First-principles data

Formula & Space group & System & Functional & Remark & Result & experiment \\
\hline
Hg₄Zn₃Se₂Te₅ & R3m & - & Stillinger-Weber (force field) & - & elastic stiffness c44 16.71 GPa; Voigt-Reuss-Hill Poisson ratio ν_VRH 0.340; polycrystalline P-wave velocity 3.179 km/s; polycrystalline transverse sound velocity 1.564 km/s; ΘD (elastic) 169.1 K & - \\
ordered ZnSe₀.₂Te₀.₈ & I4̄m2 & - & Stillinger-Weber (force field) & - & elastic stiffness c44 27.58 GPa; Voigt-Reuss-Hill Poisson ratio ν_VRH 0.324; polycrystalline P-wave velocity 4.034 km/s; polycrystalline transverse sound velocity 2.059 km/s; ΘD (elastic) 228.4 K & - \\
W₂CoPt₂Ni & P4mm & constrained to the Fe₂CoPt₂Ni lattice & MACE-MPA-0 (machine-learned potential) & - & elastic stiffness c44 225.8 GPa; Voigt-Reuss-Hill Poisson ratio ν_VRH 0.340; polycrystalline P-wave velocity 5.646 km/s; polycrystalline transverse sound velocity 2.780 km/s; ΘD (elastic) 393.3 K & - \\
MgZrRhIn & F4̄3m & - & optB86b-vdW & - & elastic stiffness c44 81.98 GPa; Voigt-Reuss-Hill Poisson ratio ν_VRH 0.335; polycrystalline P-wave velocity 4.851 km/s; polycrystalline transverse sound velocity 2.417 km/s; ΘD (elastic) 308.6 K & - \\
MnCr₂SnSe₆ & R3 & - & MACE-MPA-0 (machine-learned potential) & - & elastic stiffness c44 26.77 GPa; Voigt-Reuss-Hill Poisson ratio ν_VRH 0.309; polycrystalline P-wave velocity 3.960 km/s; polycrystalline transverse sound velocity 2.080 km/s; ΘD (elastic) 246.2 K & - \\
Mg2KAlTe4 & I-42m & - & SevenNet-0 (machine-learned potential) & doubtful: it relaxed to a cell whose proportions differ from the given one's by over 8% & elastic stiffness c44 8.19 GPa; Voigt-Reuss-Hill Poisson ratio ν_VRH 0.412; polycrystalline P-wave velocity 3.042 km/s; polycrystalline transverse sound velocity 1.177 km/s; ΘD (elastic) 120.2 K & - \\
Mg₂HgZn₂Se₅ & R3m & - & SevenNet-l3i5 (machine-learned potential) & - & elastic stiffness c44 15.05 GPa; Voigt-Reuss-Hill Poisson ratio ν_VRH 0.334; polycrystalline P-wave velocity 3.791 km/s; polycrystalline transverse sound velocity 1.892 km/s; ΘD (elastic) 212.2 K & - \\
DyCuNiGe₂ & I4̄m2 & - & MACE-MPA-0 (machine-learned potential) & - & elastic stiffness c44 56.59 GPa; Voigt-Reuss-Hill Poisson ratio ν_VRH 0.310; polycrystalline P-wave velocity 4.535 km/s; polycrystalline transverse sound velocity 2.381 km/s; ΘD (elastic) 311.2 K & - \\
NbRu₂Al & P4/mmm & - & MACE-MPA-0 (machine-learned potential) & - & elastic stiffness c44 107.3 GPa; Voigt-Reuss-Hill Poisson ratio ν_VRH 0.304; polycrystalline P-wave velocity 6.846 km/s; polycrystalline transverse sound velocity 3.631 km/s; ΘD (elastic) 490.4 K & - \\
HgB₂C₈N₈ & P3̄m1 & - & PET-MAD-S 1.6+D3(BJ) (machine-learned potential) & - & elastic stiffness c44 7.06 GPa; Voigt-Reuss-Hill Poisson ratio ν_VRH 0.307 & - \\
Nb₃Ru₄Al & R3̄m & - & r²SCAN & - & elastic stiffness c44 40.54 GPa; Voigt-Reuss-Hill Poisson ratio ν_VRH 0.395; polycrystalline P-wave velocity 5.751 km/s; polycrystalline transverse sound velocity 2.397 km/s; ΘD (elastic) 326.3 K & - \\
Mo₂RhAl & P4/mmm & constrained to the Mo₂RhCo lattice & MACE-MPA-0 (machine-learned potential) & - & elastic stiffness c44 191.1 GPa; Voigt-Reuss-Hill Poisson ratio ν_VRH 0.338; polycrystalline P-wave velocity 7.038 km/s; polycrystalline transverse sound velocity 3.480 km/s; ΘD (elastic) 483.8 K & - \\
Hf₅FeAg₄ & P4/mmm & - & MACE-MPA-0 (machine-learned potential) & - & elastic stiffness c44 49.86 GPa; Voigt-Reuss-Hill Poisson ratio ν_VRH 0.353; polycrystalline P-wave velocity 3.658 km/s; polycrystalline transverse sound velocity 1.741 km/s; ΘD (elastic) 219.1 K & - \\
Zr₅FeZn₄ & P4/mmm & - & GGA-PBEsol & - & elastic stiffness c44 31.87 GPa; Voigt-Reuss-Hill Poisson ratio ν_VRH 0.364; polycrystalline P-wave velocity 4.827 km/s; polycrystalline transverse sound velocity 2.231 km/s; ΘD (elastic) 288.9 K & - \\
Ba₆InAu & I4/mmm & - & PET-MAD-S 1.6 (machine-learned potential) & - & elastic stiffness c44 7.96 GPa; Voigt-Reuss-Hill Poisson ratio ν_VRH 0.282; polycrystalline P-wave velocity 2.096 km/s; polycrystalline transverse sound velocity 1.154 km/s; ΘD (elastic) 104.3 K & - \\
Sc6FeSe2 & P-62m & - & SevenNet-0 (machine-learned potential) & - & elastic stiffness c44 30.67 GPa; Voigt-Reuss-Hill Poisson ratio ν_VRH 0.346; polycrystalline P-wave velocity 4.909 km/s; polycrystalline transverse sound velocity 2.384 km/s; ΘD (elastic) 295.1 K & - \\
CoAu₅Al₂Bi₂ & P3m1 & - & MACE-MPA-0 (machine-learned potential) & - & elastic stiffness c44 7.19 GPa; Voigt-Reuss-Hill Poisson ratio ν_VRH 0.445; polycrystalline P-wave velocity 2.589 km/s; polycrystalline transverse sound velocity 0.817 km/s; ΘD (elastic) 99.29 K & - \\
KYFeCl₆ & P312 & - & PET-OMat-S (machine-learned potential) & - & elastic stiffness c44 6.01 GPa; Voigt-Reuss-Hill Poisson ratio ν_VRH 0.301; polycrystalline P-wave velocity 3.215 km/s; polycrystalline transverse sound velocity 1.714 km/s; ΘD (elastic) 183.1 K & - \\
Ti5Pt4Au & P4/mmm & - & PET-OMat-S (machine-learned potential) & - & elastic stiffness c44 93.67 GPa; Voigt-Reuss-Hill Poisson ratio ν_VRH 0.309; polycrystalline P-wave velocity 4.616 km/s; polycrystalline transverse sound velocity 2.428 km/s; ΘD (elastic) 322.1 K & - \\
SrCa₂Pd₉ & R3̄m & - & MACE-MPA-0 (machine-learned potential) & - & elastic stiffness c44 35.50 GPa; Voigt-Reuss-Hill Poisson ratio ν_VRH 0.319; polycrystalline P-wave velocity 4.169 km/s; polycrystalline transverse sound velocity 2.151 km/s; ΘD (elastic) 267.4 K & - \\
VMnCoGe & P4mm & - & MACE-MPA-0 (machine-learned potential) & - & elastic stiffness c44 95.71 GPa; Voigt-Reuss-Hill Poisson ratio ν_VRH 0.320; polycrystalline P-wave velocity 5.563 km/s; polycrystalline transverse sound velocity 2.862 km/s; ΘD (elastic) 417.4 K & - \\
HfZr₂S₆ & P3̄1m & - & MACE-MPA-0+D3(BJ) (machine-learned potential) & - & elastic stiffness c44 7.40 GPa; Voigt-Reuss-Hill Poisson ratio ν_VRH 0.281 & - \\
Zr₂SnSe₆ & P3̄1m & - & optB88-vdW & - & elastic stiffness c44 10.13 GPa; Voigt-Reuss-Hill Poisson ratio ν_VRH 0.286 & - \\
SrNiBr₆ & R3̄ & - & PET-OMat-S (machine-learned potential) & - & elastic stiffness c44 9.18 GPa; Voigt-Reuss-Hill Poisson ratio ν_VRH 0.369; polycrystalline P-wave velocity 2.608 km/s; polycrystalline transverse sound velocity 1.187 km/s; ΘD (elastic) 128.1 K & - \\
CaLa₂O₄ & Fd3̄m & - & GGA-PBEsol & - & elastic stiffness c44 40.24 GPa; Voigt-Reuss-Hill Poisson ratio ν_VRH 0.333; polycrystalline P-wave velocity 5.393 km/s; polycrystalline transverse sound velocity 2.696 km/s; ΘD (elastic) 342.2 K & - \\
CrPt₄Zn & P4/mmm & - & HSE & not the ground state; doubtful & elastic stiffness c44 86.30 GPa; Voigt-Reuss-Hill Poisson ratio ν_VRH 0.325; polycrystalline P-wave velocity 4.408 km/s; polycrystalline transverse sound velocity 2.246 km/s; ΘD (elastic) 306.0 K & - \\
Co₂MnGa & P4/mmm & input structure: variant 2 in space group P4/mmm & SevenNet-l3i5 (machine-learned potential) & doubtful: it relaxed to a cell whose proportions differ from the given one's by over 8% & elastic stiffness c44 109.6 GPa; ΔE relative to P4/mmm (form 1) 41.24 meV/atom; Voigt-Reuss-Hill Poisson ratio ν_VRH 0.311; polycrystalline P-wave velocity 4.614 km/s; polycrystalline transverse sound velocity 2.414 km/s; ΘD (elastic) 353.0 K & Co2MnGa (L21 full Heusler, Fm-3m): Debye temperature 360 K (single crystal, calorimetric, specific heat) \\
Mn₇Sn & I4/mmm & - & MACE-MPA-0 (machine-learned potential) & not the ground state & elastic stiffness c44 85.53 GPa; Voigt-Reuss-Hill Poisson ratio ν_VRH 0.262; polycrystalline P-wave velocity 4.929 km/s; polycrystalline transverse sound velocity 2.798 km/s; ΘD (elastic) 399.7 K & - \\
Sc₄ZnAuAg₆ & I4mm & - & PET-OMat-S (machine-learned potential) & - & elastic stiffness c44 46.19 GPa; Voigt-Reuss-Hill Poisson ratio ν_VRH 0.323; polycrystalline P-wave velocity 4.114 km/s; polycrystalline transverse sound velocity 2.104 km/s; ΘD (elastic) 264.1 K & - \\
TlInF₆ & R3̄ & constrained to the TlGaF₆ lattice & SevenNet-0 (machine-learned potential) & - & elastic stiffness c44 28.69 GPa; Voigt-Reuss-Hill Poisson ratio ν_VRH 0.322; polycrystalline P-wave velocity 2.851 km/s; polycrystalline transverse sound velocity 1.460 km/s; ΘD (elastic) 198.7 K & - \\
Sc6Sn2As & P-62m & - & PET-MAD-S 1.6 (machine-learned potential) & - & elastic stiffness c44 53.31 GPa; Voigt-Reuss-Hill Poisson ratio ν_VRH 0.265; polycrystalline P-wave velocity 5.096 km/s; polycrystalline transverse sound velocity 2.883 km/s; ΘD (elastic) 339.2 K & - \\
MgHg2ZnTe4 & P-4m2 & - & PET-MAD-S 1.6+D3(BJ) (machine-learned potential) & - & elastic stiffness c44 21.46 GPa; Voigt-Reuss-Hill Poisson ratio ν_VRH 0.344; polycrystalline P-wave velocity 3.130 km/s; polycrystalline transverse sound velocity 1.526 km/s; ΘD (elastic) 159.8 K & - \\